Calculated properties

CdGa$_4$Sb$_4$Te (R3m) | DFT-r2SCAN | calculated direct band gap: 0.318 eV; vs expt.: CdGa4Sb4Te (alloy, F-43m): band gap = 0.8 eV (300 K, handbook value)
Ca$_4$AsS$_2$Cl (I4/mmm) | vdW-DF | volume per atom: 25.7 Å³/atom